Task: estimate the TM result for NbSeSH in R3m (-4.5% uniaxial strain along [11-20], other dimensions held).
Answer: calculated smallest direct gap 2.258 eV

Q: What does MACE-MPA-0 (machine-learned potential) give for CaLuCuS3 in Cmcm?
A: The GH is 27.63 GPa, the isotropic Young's modulus in the Voigt–Reuss–Hill (VRH) scheme is 71.76 GPa, the Poisson's ratio from the Hill-averaged bulk and shear moduli is 0.298, the longitudinal acoustic velocity (polycrystalline average) is 4.309 km s⁻¹, the polycrystalline transverse sound velocity is 2.309 km s⁻¹ and the θD^el is 282.8 K.

Task: estimate the PET-OMAD-S (machine-learned potential) result for zinc tin diarsenide in Ama2.
Answer: GH 28.34 GPa, isotropic Young's modulus in the Voigt–Reuss–Hill (VRH) scheme 72.96 GPa, frequency of the highest optical mode at Γ in the computed cell 254.8 cm⁻¹, energy relative to the I-42d ordering 14.39 meV/atom, Poisson's ratio from the Hill-averaged bulk and shear moduli 0.287 and longitudinal acoustic velocity (polycrystalline average) 4.141 km s⁻¹
In experiments on ZnSnAs2 (I-42d), the Young's modulus is 98 GPa.

Task: estimate the HSEsol result for BaCu2O2 in I41/amd.
Answer: calculated band gap 2.62 eV

Task: estimate the AK13 result for MgGa2SnN4 in Pmm2.
Answer: effective mass of electrons 0.20 m_e

Q: What does DFT-HSE06 give for Ta6C in P-31m?
A: The volume is 16.7 Å^3/atom.

Q: What does DFT-HSE06 give for Li2Ga2SiS6 in Cc?
A: The unit-cell parameter a is 11.68 Å, the b lattice parameter is 7.122 Å, the lattice parameter c is 11.61 Å, the crystal density is 2.707 g/cm^3, the average nearest-neighbor distance is 2.244 Å and the lattice angle β of the conventional cell is 108.2 degrees.

Q: What does r2SCAN+SOC give for C12H16Cl4N2O6Pt in P-1 (P = 8 GPa)?
A: The calculated smallest direct gap is 1.362 eV.

Q: What does DFT-PBEsol give for Ba2ScC4 in I4/mmm?
A: The volume is 19.1 Å^3/atom.

Q: What does SOGGA give for Ga5Al2As3Sb4 in R3m?
A: The volume is 25.9 Å^3/atom.

Q: What does r2SCAN+D3(BJ) give for C20H18 in C2?
A: The volume is 8.7 Å^3/atom.
In the lab, it shows a volume of 9.16 Å³/atom (130 K, diffraction).

Q: What does DFT-r2SCAN give for Ga2Al4P3As3 in P3m1?
A: The calculated smallest direct gap is 1.778 eV.

Task: estimate the optPBE-vdW result for ScCu4As2 in P42/mnm.
Answer: average DOS within approximately ±0.4 eV of the Fermi level 0.326 states/eV per atom

Q: What does DFT-r2SCAN give for Cu3Tl2SeS in R3m?
A: The lowest zone-centre optic mode frequency (negative when imaginary) is 36.72 cm⁻¹.

Q: What does rev-vdW-DF2 give for Ge3Cl2Br4 in P-3m1 ((0001) in-plane biaxial strain of +2.4%)?
A: The effective mass of electrons is 0.48 m_e.

Q: What does DFT-HSE06 give for SrPbGe2O6 in Fm-3m (+0.75% uniaxial strain parallel to [111])?
A: The calculated band gap is 1.20 eV.

Task: estimate the PBE0 result for Na2AlBSe4 in I-4.
Answer: calculated smallest direct gap 4.351 eV

Task: estimate the SCAN result for Ti4InO3 in P6_3/mmc.
Answer: average DOS within approximately ±0.4 eV of the Fermi level 0.552 states/eV per atom

Q: What does DFT-PBEsol give for CrCoGe in P-62m?
A: The ΔEf is -0.09 eV atom⁻¹.

Task: estimate the DFT-HSE06 result for NaCdAsO4 in I-4.
Answer: volume 16.9 Å^3/atom
In the lab, NaCdAsO4 (Pnma) shows a volume of 13.66 Å³/atom (293 K, diffraction).

Task: estimate the r2SCAN+D3(BJ) result for C6H9AlF3NO in P2_1/c (remark: doubtful: two programs disagree under rVV10).
Answer: unit-cell parameter a 7.716 Å, lattice parameter c 13.98 Å and lattice angle β of the conventional cell 90.73 degrees

Task: estimate the AM05 result for ordered Mg0.5Cd0.5Te in Cm.
Answer: calculated band gap 1.54 eV

Q: What does LAK give for MgCd3S2Se2 in R3m?
A: The calculated band gap is 1.74 eV.

Task: estimate the r2SCAN+rVV10 result for Co2Te in Cmcm.
Answer: net magnetization 1.04 μB/atom